Computed values

r2SCAN+rVV10 run on BiRbP2S6 in No. 4 finished: density = 3.66 g/cm³, energy above competing phases = -18 meV/atom, cohesive energy = 3.53 eV/atom
r2SCAN+U run on BaCrO3 in P4/mbm finished: largest atomic moment = 1.69 μB, magnetisation = 0.00 T, lead of parallel spins over the best other order = -53 meV per magnetic atom
DFT (r2SCAN) run on FeCl3 in No. 8 finished: density = 2.62 g/cm³, energy above competing phases = 39 meV/atom, cohesive energy = 3.19 eV/atom; vs measured: FeCl3 (R-3): cohesive energy = 1180.8 kJ/mol (standard enthalpy of atomisation at 298 K); FeCl3 (molysite, R-3): density = 2.904 g/cm³
hybrid DFT (HSE06) run on MgGa2O7B2 in No. 5 finished: computed least direct gap = 5.70 eV, density = 3.32 g/cm³, energy above competing phases = 45 meV/atom
r2SCAN+rVV10 run on CrLiCs2Br6 in No. 164 finished: density = 4.39 g/cm³, energy above competing phases = -19 meV/atom, cohesive energy = 3.25 eV/atom
r2SCAN+rVV10 run on AuSrCl in No. 129 finished: computed band gap = 1.50 eV
DFT-PBE run on La3MnN5 in I4/mcm finished: volume = 14.8 Å³/atom
hybrid DFT (HSE06) run on BIBO (BiB3O6) finished: computed band gap = 5.23 eV; vs measured: band gap = 4.55 eV (single crystal)
r2SCAN+rVV10 run on In4Tl2O7 in No. 147 finished: shear modulus = 36 GPa, Young's modulus = 95 GPa
DFT (r2SCAN) run on Eu2HfO4Cl2 in I4/mmm finished: volume = 15.9 Å³/atom
DFT (r2SCAN) run on delafossite TaCuN2, spin polarization neglected finished: shear modulus = 67 GPa, Young's modulus = 183 GPa
DFT (r2SCAN) run on OsHfGe in No. 62 finished: density = 14.79 g/cm³, energy above competing phases = 40 meV/atom, cohesive energy = 6.75 eV/atom
DFT (r2SCAN) run on ZnPtC2N2 in No. 139 finished: net moment = 0.00 μB/atom
r2SCAN+U run on MnCaO2 in No. 11 finished: volume = 12.3 Å³/atom
r2SCAN+U run on VBr2 in No. 227 finished: net moment = 0.00 μB/atom
hybrid DFT (HSE06) run on ZnRh2Se4 in Fd-3m finished: computed least direct gap = 1.50 eV
hybrid DFT (HSE06) run on AlMgCsF6 in No. 74 finished: computed band gap = 9.34 eV
DFT (r2SCAN) run on Al3Pt2 in No. 164 finished: energy of formation = -1.08 eV/atom; vs measured: formation enthalpy = -475 kJ/mol (quoted from the de Boer and Pretorius compilations)
DFT (r2SCAN) run on CdPd2Sr in No. 62 finished: volume = 22.7 Å³/atom
DFT (r2SCAN) run on BeTi3C in No. 221 finished: computed band gap = 0.00 eV
DFT-PBE run on GdMg2 in P6/mmm finished: energy of formation = -0.08 eV/atom
r2SCAN+rVV10 run on B2SeS in P3m1 finished: density = 3.63 g/cm³, cohesive energy = 4.90 eV/atom
r2SCAN+rVV10 run on SrKCl3 in No. 62 finished: energy of formation = -2.65 eV/atom
hybrid DFT (HSE06) run on Li4V5O20As3 in No. 6 finished: volume = 12.3 Å³/atom
a test of r2SCAN's magnetic order (no splitting calculated) run on MnO(OH) in Pc finished: mean altermagnetic splitting in HSE06 = 0.000 eV
DFT-PBE run on BiGdBa2O6 in No. 12 finished: largest atomic moment = 6.76 μB, magnetisation = 0.00 T, lead of parallel spins over the best other order = -1 meV per magnetic atom
DFT (LDA) run on ZrCl in No. 164 finished: net moment = 0.00 μB/atom
DFT (r2SCAN) run on CuNaO2 in No. 166 finished: density = 4.91 g/cm³, cohesive energy = 3.78 eV/atom
hybrid DFT (HSE06) run on Al2MgSiN4 in No. 7 finished: computed band gap = 5.42 eV
DFT (r2SCAN) run on MnNiAs in P63mc finished: density = 7.37 g/cm³, energy above competing phases = 61 meV/atom, cohesive energy = 3.94 eV/atom, states at Fermi level = 0.35 per eV per atom
DFT (r2SCAN) run on GaAu3Mn5 in No. 5 finished: volume = 15.8 Å³/atom
DFT (r2SCAN) run on KSrOsTcO6 in F-43m finished: largest atomic moment = 1.35 μB, magnetisation = 0.00 T